[r2SCAN] MnCuZnAl [F-43m]: volume per atom = 13.6 Å³/atom
[r2SCAN] FeCsOS [No. 46]: volume per atom = 23.1 Å³/atom
[r2SCAN] α-PbO2 [Pbcn], no spin: volume per atom = 13.7 Å³/atom; vs experimental value: PbO2 (Pbcn): volume 13.49 Å³/atom (diffraction)
[PBE] Cs2KGdCl6 [P21/c]: D_calc = 3.05 g cm⁻³, energy above the convex hull of competing phases = -10 meV/atom, cohesive energy per atom = 3.67 eV per atom
[r2SCAN] YbAg [Cmcm]: volume per atom = 25.2 Å³/atom; vs experimental value: YbAg (Pm-3m): volume 24.89 Å³/atom (diffraction)
[r2SCAN+rVV10] ordered Rb0.5K1.5PtTe2 [No. 8]: volume per atom = 33.3 Å³/atom
[r2SCAN] lutetium hydride oxide (LuHO) [No. 216]: formation energy per atom = -2.46 eV per atom
[HSE06] CrRbO2 [No. 122]: calculated bandgap = 1.28 eV
[r2SCAN+rVV10] PdCsBr3 [No. 221]: formation energy per atom = -1.12 eV per atom
[HSE06] Cd3Cs2Se4 [No. 72]: net magnetic moment μ = 0.00 Bohr magnetons per atom
[r2SCAN+rVV10] BrF2 [No. 1]: calculated bandgap = 2.84 eV
[r2SCAN+rVV10] NaGeOsO5 [C2/c]: formation energy per atom = -1.62 eV per atom